Comparing methods with experiment: lattice constant a

Cs2NaFeF6 (Fm-3m). Calculations give 8.799 Å with HSE, 8.7 Å with GGA-PBEsol and 8.481 Å with LDA. In the lab it is 8.739 Å (elpasolite, metastable high-pressure phase, diffraction).

TiCrIr2B2 (P-62m). Calculations give 8.583 Å with GGA-PBE. Measurements give 8.55 Å (X-ray diffraction).

rock-salt EuS (Fm-3m). Calculations give 5.654 Å with LDA, 5.861 Å with r²SCAN, 5.974 Å with PBE0, 6.05 Å with B3LYP and 5.835 Å with GGA-PBE. In the lab it is 5.953 Å (NaCl type, powder, 303 K, X-ray diffraction).

collapsed tetragonal CaFe2As2 (I4/mmm). Calculations give 3.936 Å with GGA-PBEsol. Experiment gives 3.894 Å (powder X-ray diffraction), 3.887 Å (tetragonal ThCr2Si2-type, 300 K, diffraction) and 3.872 Å (tetragonal, 297 K).

stannite Cu2HgGeS4 (I-42m). Calculations give 5.507 Å with r²SCAN, 5.519 Å with HSE and 5.463 Å with GGA-PBEsol. Measurements give 5.48 Å (powder X-ray diffraction), 5.487 Å (diffraction), 5.49 Å (stannite, 300 K) and 5.487 Å (stannite, 300 K).

fcc Ar (Fm-3m). Calculations give 5.562 Å with HSE06+D3. In the lab it is 5.311 Å (fcc, solid argon), 5.316 Å (fcc, below -189.35 C), 5.311 Å (fcc, low temperature) and 5.311 Å (fcc, 40 K).

Ni3AuSi6 (R-3m). Calculations give 3.775 Å with GGA-PBE. Experiment gives 3.769 Å (single crystal, single-crystal X-ray diffraction).

CaTi4P6O24 (R-3). Calculations give 8.467 Å with GGA-PBEsol. In the lab it is 8.375 Å (NaSiCON type).